SG4 run on β-lead dioxide [P4₂/mnm], biaxial ε_∥ = +1%, (110) plane finished: V/N = 14.4 A^3/atom; vs measured: unstrained PbO2 (P42/mnm): volume = 13.87 Å³/atom (diffraction)
r²SCAN+D3(BJ) run on BaCaY4O8 [F-43m] finished: V/N = 16.6 A^3/atom
PET-OMat-S (machine-learned potential) run on NiPd₈RuV₂ [C2/m], uniaxially strained by +2.4% along [010] finished: V/N = 14.5 A^3/atom
DFT (LDA) run on In4GaAs2Bi3 [R3m] finished: V/N = 31.7 A^3/atom
DFT-PBEsol run on InAl3Sb4 [P-4m2] finished: V/N = 30.6 A^3/atom
DFT-HSE06 run on NaLiSe [F-43m] finished: V/N = 22.3 A^3/atom
DFT-r2SCAN run on In₃Ni₂ [P-3m1], biaxial ε_∥ = +2%, (11-20) plane finished: V/N = 18.0 A^3/atom; vs measured: unstrained In3Ni2 (P-3m1): volume = 17.65 Å³/atom (diffraction)
OFR2 run on NbSn₂ [I4/mcm] finished: V/N = 22.0 A^3/atom; vs measured: NbSn2 (Fddd): volume = 22.12 Å³/atom (diffraction)
vdW-DF3-opt1 run on B₂HfNb [Amm2] finished: V/N = 12.0 A^3/atom
DFT-r2SCAN run on SrNbNO2 [I4cm], +0.5% uniaxial strain along [110] finished: V/N = 13.4 A^3/atom
rev-vdW-DF2 run on Al4P3N [R3m] finished: V/N = 18.1 A^3/atom
rVV10 run on STe₃V₂ [P-3m1] finished: V/N = 24.3 A^3/atom